{"formula": "CaF2", "sg": "Fm-3m", "case": "at 8 GPa", "xc": "DFT-PBE", "shear modulus (Hill average) [GPa]": 45.41, "Young's modulus (Hill average) [GPa]": 120.1, "elastic constant C11 [GPa]": 195.1, "elastic constant C12 [GPa]": 71.83, "elastic constant C44 [GPa]": 36.94, "observed": "CaF2 (Fm-3m) at ambient pressure: Young's modulus 110 GPa (295.5 K, Hill average of single-crystal constants), C11 171.2 GPa, C12 43.98 GPa (single crystal, 298 K); CaF2 (cubic, Fm-3m) at ambient pressure: C44 34.7 GPa (single crystal, 298 K); CaF2 (fluorite, Fm-3m) at ambient pressure: shear modulus 42.5 GPa"}
{"formula": "SnAg2Au", "sg": "P-6m2", "xc": "DFT-PBEsol", "lowest optical phonon at the zone centre (negative if imaginary) [cm⁻¹]": 42.17, "resistivity from phonons at 300 K (in the basal plane) [μΩ cm]": 8.003, "resistivity from phonons at 300 K (along c) [μΩ cm]": 11.50, "electron-phonon coupling constant λ": 0.522, "electrons' mean free path at 300 K [nm]": 10.79}
{"formula": "HfTaN2", "sg": "P-6m2", "case": "on the lattice of HfMoN2", "xc": "DFT-PBEsol", "mean distance to the nearest neighbour [Å]": 2.187, "mean distance from the Ta site to its 6 nearest neighbours [Å]": 2.172}
{"formula": "dolomite MgCaC2O6", "case": "ε_biax = -1% in the (0001) plane", "xc": "DFT-PBE", "remark": "doubtful", "electron effective mass [m_e]": 1.87}
{"formula": "zinc-blende GaP", "sg": "F-43m", "case": "cell parameters taken from AlP", "xc": "HSE06@PBE", "calculated band gap [eV]": 2.27, "observed": "unstrained GaP (F-43m): band gap 2.26 eV (300 K)"}
{"formula": "rock-salt NaCl", "xc": "DFT-PBE", "hole mass (harmonic mean over directions) [m_e]": 1.367, "shear modulus (Hill average) [GPa]": 14.19, "Young's modulus (Hill average) [GPa]": 35.47, "elastic constant C11 [GPa]": 47.22, "elastic constant C12 [GPa]": 11.82, "elastic constant C44 [GPa]": 12.23, "observed": "shear modulus 14.7 GPa, Young's modulus 40 GPa (rock salt), C11 49.4 GPa (single crystal, 298 K, adiabatic), C12 12.6 GPa (single crystal, 300 K, adiabatic, ultrasonic), C44 12.7 GPa (NaCl structure, 298 K, adiabatic)"}
{"formula": "WSiC2", "sg": "P3m1", "xc": "MACE-MPA-0 (machine-learned potential)", "bulk modulus [GPa]": 166}
{"formula": "FeMg2Br6", "sg": "Fm-3m", "xc": "DFT (r2SCAN)", "magnetic moment [μB/atom]": 0.47}